First-principles data

Calculations on triclinic SrH4As2O8 (space group No. 2) (constrained to the CaH4As2O8 lattice) with HSE06@PBE yield a calculated energy band gap of 5.80 eV. Measurements on ZrO2 (P42/nmc) find a band gap of 5.8 eV (tetragonal). With B3LYP, we obtain for tetragonal zirconium oxide (ZrO2) (space group No. 137) a calculated energy band gap of 6.04 eV. Calculations on hexagonal indium gallium telluride (InGaTe2) (space group No. 187) with HSE06@PBE yield a calculated energy band gap of 0.75 eV. As measured, unstrained BaZr0.5Sn0.5O3 (alloy, Pm-3m) has a band gap of 4.2 eV (UV-vis diffuse reflectance at room temperature). With PBE, we obtain for tetragonal barium zirconium tin oxide (Ba2ZrSnO6) (space group No. 123) (-0.5% biaxial strain parallel to (001)) a calculated energy band gap of 2.41 eV. With r2SCAN+rVV10, we obtain for a sheet of W2ReS5Se a calculated energy band gap of 0.00 eV. As measured, Mg0.5Zn0.5O (alloy) has a band gap of 4.5 eV (film). Calculations on tetragonal magnesium zinc oxide (MgZnO2) (space group No. 141) (uniaxial strain ∥ [100]: +0.5%) with PBEsol+D3 yield a calculated energy band gap of 2.10 eV. Calculations on a two-dimensional structure of tin oxide (SnO) with LDA yield a calculated energy band gap of 2.92 eV. Calculations on trigonal magnesium cadmium zinc oxide (MgCdZn2O4) (space group No. 156) with PBE0@PBE yield a calculated energy band gap of 2.78 eV. In experiments on Al0.2Ga0.8As (alloy, F-43m), the band gap is 1.7 eV (film, host layers of quantum well solar cell). With PBE+D3, we obtain for Ga4AlAs5 (space group Imm2) (-1.5% uniaxial strain along [100]) a calculated energy band gap of 0.59 eV. With r2SCAN, we obtain for orthorhombic TaNb3As2P2 (space group No. 25) (uniaxial strain ∥ [001]: -1.2%) a calculated energy band gap of 0.00 eV. With r2SCAN, we obtain for TbTe (space group I4/mmm) (remark: not the ground state) a calculated energy band gap of 0.00 eV. Calculations on a two-dimensional structure of indium gallium aluminum selenide (In2GaAlSe6) with HSE06 yield a calculated energy band gap of 1.99 eV. With GW (G₀W₀@PBE), we obtain for zinc-blende GeC (space group No. 216) (uniaxial strain ∥ [111]: +2.4%) a calculated energy band gap of 2.22 eV. With PBEsol, we obtain for Li2TaNbO6 (space group P4/m) (at 6 GPa) a calculated energy band gap of 1.92 eV. With LDA, we obtain for Ir3Co7 (space group P3m1) (at 5 GPa) a calculated energy band gap of 0.00 eV. With PBEsol, we obtain for hexagonal Ni7AuIn4 intermetallic (space group No. 187) (at p = 16 GPa) a calculated energy band gap of 0.00 eV. Calculations on tetragonal AgCuAl intermetallic (space group No. 107) with r2SCAN yield a calculated energy band gap of 0.00 eV. Calculations on monoclinic cadmium manganese oxide (CdMn2O3) (space group No. 12) (spin-unpolarized) with AM05 yield a calculated energy band gap of 0.00 eV. Calculations on TaNbV2O10 (space group Pm) (+2% uniaxial strain along [010]) with PBE yield a calculated energy band gap of 1.43 eV. With HSE06@PBE, we obtain for a two-dimensional structure of Sn2GeMgO4 a calculated energy band gap of 3.32 eV. With HSE06@PBE, we obtain for rhombohedral CdZnSi2O6 (space group No. 146) a calculated energy band gap of 4.73 eV. Calculations on hexagonal rubidium silver telluride (Rb5AgTe3) (space group No. 189) with HSE06@PBE yield a calculated energy band gap of 1.74 eV. Calculations on monoclinic potassium copper silver phosphide (K4CuAgP2) (space group No. 12) (+1% biaxial strain parallel to (100)) with PBE yield a calculated energy band gap of 1.20 eV. Calculations on tetragonal sodium zinc arsenide (NaZnAs) (space group No. 129) with HSEsol yield a calculated energy band gap of 1.20 eV. Calculations on hexagonal indium gallium aluminum sulfide (In2GaAlS6) (space group No. 187) with HSE06@PBE yield a calculated energy band gap of 1.19 eV. With PBE, we obtain for Pb2HfTiO6 (space group P4mm) a calculated energy band gap of 1.73 eV. With GW (G₀W₀@PBE), we obtain for monoclinic hafnium platinum sulfide (HfPtS4) (space group No. 10) (+0.75% biaxial strain parallel to (100)) a calculated energy band gap of 1.32 eV. In experiments on unstrained AuCu3 (Pm-3m), the band gap is 0 eV (a metal, no gap). With r2SCAN, we obtain for auricupride (AuCu3) (+3% strain along the [001] axis, no transverse cell relaxation) a calculated energy band gap of 0.00 eV. Calculations on tetragonal lead zirconium tin oxide (Pb2ZrSnO6) (space group No. 99) with HSE06@PBE yield a calculated energy band gap of 3.50 eV. With HSE03, we obtain for Ba2SbTaO6 (space group R-3) a calculated energy band gap of 2.47 eV. As measured, MgGeN2 (Pna21) has a band gap of 4.28 eV (film, optical transmittance). With r2SCAN, we obtain for rhombohedral MgGeN2 (space group No. 160) (+0.8% biaxial strain parallel to (0001)) a calculated energy band gap of 0.53 eV. In experiments on YBi2O4Cl (P4/mmm), the band gap is 2.5 eV (powder, diffuse reflectance). Calculations on YBi2O4Cl (space group P4/mmm) with GW (G₀W₀@PBE) yield a calculated energy band gap of 2.17 eV.